Calculated properties

| crystal | symmetry | system | method | remark | highest zone-center phonon [cm⁻¹] | experiment |
|---|---|---|---|---|---|---|
| Al₄IrNiRu₂ | No. 166 | - | PET-OMat-S (machine-learned potential) | without LO-TO splitting | 355 | - |
| CoRu₇ | No. 47 | - | PET-OMat-S (machine-learned potential) | without LO-TO splitting | 219 | - |
| ordered Hf₀.₅Zr₀.₅N | No. 123 | -0.8% biaxial strain parallel to (001) | DFT-PBE | without LO-TO splitting | 509 | - |
| Te-I | - | - | r2SCAN+rVV10 | without LO-TO splitting | 137 | highest zone-centre phonon 144 cm⁻¹ (crystalline tellurium (helical chains), Raman spectroscopy) |